CNH6F (R3m), +1.5% biaxial strain in the (0001) plane, other dimensions held by rVV10 => calculated direct gap Eg,dir 6.185 eV
Ba2MoCuN (P4/mmm) by LDA (remark: doubtful: it includes the strain energy of another functional's geometry) => heat of formation 0.00 eV atom⁻¹
silver orthoarsenate (P-43n), +2% biaxial strain in the (001) plane by r2SCAN (remark: without LO-TO splitting) => ω_max(Γ) 769 cm⁻¹
HfNbC (Pmn21) by HSE03 => cell volume per atom 15.1 Å^3/atom
Sn3TeSe5 (R3), +1.5% biaxial strain in the (0001) plane by optPBE-vdW (remark: without LO-TO splitting) => ω_max(Γ) 214 cm⁻¹
löllingite (iron diarsenide), at 4 GPa by r2SCAN => cell volume per atom 14.6 Å^3/atom [experiment: FeAs2 (Pnnm) at ambient pressure: volume = 15.19 Å³/atom (diffraction)]
BaSrAuZn (R3m) by PBEsol => wavenumber of the lowest-lying optical phonon at the Brillouin zone centre (negative if imaginary) 54.78 cm⁻¹, phonon-limited basal-plane resistivity at 300 K 39.17 μΩ·cm, c-axis ρe-ph at 300 K 46.40 μΩ·cm, λe-ph 0.453, mean free path le of conduction electrons at 300 K 5.263 nm
BaTeSe2 (P4mm), +2% biaxial strain in the (001) plane, other dimensions held by WC (remark: doubtful: the k-points may have missed a band edge, or a crossing of bands) => DOS near EF (about ±0.2 eV) 0.102 states/eV per atom
CaMgAgY (F-43m), +3.6% uniaxial strain along [110] by LDA => DOS near EF (about ±0.2 eV) 0.782 states/eV per atom, average vF 3.936 10⁵ m/s
InAlGa2O6 (Cm) by PBEsol => compression modulus 157 GPa
ScIrCo4 (F-43m) by PBEsol => heat of formation -0.22 eV atom⁻¹
Pb2Ge7Si (Cm) by PBEsol => cell volume per atom 25.7 Å^3/atom